CdHg2S3 (space group Imm2) / RPBE / shear modulus (Hill average): 17.96 GPa / Young's modulus (Hill average): 48.85 GPa / Poisson's ratio (Hill average): 0.360 / longitudinal speed of sound in a polycrystal: 3.620 km/s / transverse speed of sound in a polycrystal: 1.694 km/s
strontium hafnium titanium oxide Sr$_2$HfTiO$_6$ (space group C2/m, No. 12) / MACE-MPA-0 (machine-learned potential) / shear modulus (Hill average): 76.75 GPa / Young's modulus (Hill average): 199.2 GPa / Poisson's ratio (Hill average): 0.297 / longitudinal speed of sound in a polycrystal: 6.493 km/s / transverse speed of sound in a polycrystal: 3.486 km/s / elastic Debye temperature: 491.8 K
cubic O$_3$SrZr / RPBE / shear modulus (Hill average): 87.69 GPa / Young's modulus (Hill average): 218.3 GPa / elastic constant C11: 286.3 GPa / elastic constant C12: 70.61 GPa / elastic constant C44: 76.34 GPa; vs expt.: O3SrZr (perovskite, Pnma): Young's modulus 170 GPa
GeSi7 (space group P-43m) / PBE / shear modulus (Hill average): 60.98 GPa / Young's modulus (Hill average): 147.7 GPa / elastic constant C11: 147.3 GPa / elastic constant C12: 54.25 GPa / elastic constant C44: 73.06 GPa
intermetallic Mn$_2$CoPdNi$_4$ (space group Pmmm, No. 47) / MACE-MPA-0 (machine-learned potential) / shear modulus (Hill average): 92.24 GPa / Young's modulus (Hill average): 235.5 GPa / Poisson's ratio (Hill average): 0.276 / longitudinal speed of sound in a polycrystal: 5.844 km/s / transverse speed of sound in a polycrystal: 3.249 km/s / elastic Debye temperature: 469.0 K
HgZnIn4O8 (space group F-43m) / SevenNet-0 (machine-learned potential) / shear modulus (Hill average): 40.08 GPa / Young's modulus (Hill average): 108.7 GPa / elastic constant C11: 163.3 GPa / elastic constant C12: 106.8 GPa / elastic constant C44: 50.68 GPa / Poisson's ratio (Hill average): 0.356
lanthanum manganese silicide LaMn$_3$Si$_2$ (space group P6/mmm, No. 191) / SevenNet-l3i5 (machine-learned potential) / shear modulus (Hill average): 40.19 GPa / Young's modulus (Hill average): 106.4 GPa / elastic constant C11: 129.2 GPa / elastic constant C12: 87.67 GPa / elastic constant C13: 69.19 GPa / elastic constant C33: 207.1 GPa
Rh (space group Fm-3m) / GFN1-xTB (tight binding) / shear modulus (Hill average): 87.73 GPa / Young's modulus (Hill average): 228.7 GPa / elastic constant C11: 300.4 GPa / elastic constant C12: 141.0 GPa / elastic constant C44: 93.53 GPa / Poisson's ratio (Hill average): 0.304; vs expt.: shear modulus 148.9 GPa (polycrystal, 293 K), Young's modulus 372 GPa (fcc), C11 412.6 GPa (single crystal, 300 K), C12 194 GPa (fcc, 300 K), C44 184 GPa (single crystal), Poisson's ratio 0.26 (polycrystal, 295 K)
SnGe (space group P63mc) / PBE / shear modulus (Hill average): 29.32 GPa / Young's modulus (Hill average): 72.53 GPa / elastic constant C11: 89.10 GPa / elastic constant C12: 29.50 GPa / elastic constant C13: 18.18 GPa / elastic constant C33: 103.8 GPa
C$_2$MoSi (space group P6$_3$mc, No. 186) / SevenNet-l3i5 (machine-learned potential) / shear modulus (Hill average): 64.02 GPa / Young's modulus (Hill average): 178.1 GPa / elastic constant C11: 401.9 GPa / elastic constant C12: 202.0 GPa / elastic constant C13: 196.2 GPa / elastic constant C33: 455.2 GPa
gallium arsenide GaAs (space group Pa$\bar{3}$, No. 205), using the InAs cell parameters / PET-OMAD-S (machine-learned potential) / shear modulus (Hill average): 26.34 GPa / Young's modulus (Hill average): 56.57 GPa / elastic constant C11: 59.19 GPa / elastic constant C12: 3.61 GPa / elastic constant C44: 25.41 GPa / Poisson's ratio (Hill average): 0.074; vs expt.: unstrained GaAs (F-43m): shear modulus 46.6 GPa, Young's modulus 116 GPa, Poisson's ratio 0.24
intermetallic Lu$_5$Sn$_3$ (space group P6$_3$/mcm, No. 193) / PET-OMat-S (machine-learned potential) / shear modulus (Hill average): 48.10 GPa / Young's modulus (Hill average): 117.5 GPa / elastic constant C11: 146.2 GPa / elastic constant C12: 45.72 GPa / elastic constant C13: 33.84 GPa / elastic constant C33: 120.0 GPa
cadmium zinc gallium oxide CdZnGa$_4$O$_8$ (space group F$\bar{4}$3m, No. 216) / MACE-MPA-0 (machine-learned potential) / shear modulus (Hill average): 60.18 GPa / Young's modulus (Hill average): 160.2 GPa / elastic constant C11: 203.8 GPa / elastic constant C12: 135.1 GPa / elastic constant C44: 87.61 GPa / Poisson's ratio (Hill average): 0.331
CuGeSTe (space group R3m) / PET-OMat-S (machine-learned potential) / shear modulus (Hill average): 17.71 GPa / Young's modulus (Hill average): 48.81 GPa / elastic constant C11: 86.44 GPa / elastic constant C12: 62.67 GPa / elastic constant C13: 51.63 GPa / elastic constant C33: 96.12 GPa
niobium zirconium tantalum silicide NbZrTa$_2$Si$_8$ (space group Amm2, No. 38) / MACE-MPA-0 (machine-learned potential) / shear modulus (Hill average): 98.51 GPa / Young's modulus (Hill average): 248.2 GPa / Poisson's ratio (Hill average): 0.260 / longitudinal speed of sound in a polycrystal: 6.581 km/s / transverse speed of sound in a polycrystal: 3.748 km/s / elastic Debye temperature: 500.6 K
PbSi5N8 (space group R-3m) / MACE-MPA-0 (machine-learned potential) / shear modulus (Hill average): 164.8 GPa / Young's modulus (Hill average): 396.3 GPa / elastic constant C11: 505.8 GPa / elastic constant C12: 128.2 GPa / elastic constant C13: 88.91 GPa / elastic constant C33: 396.0 GPa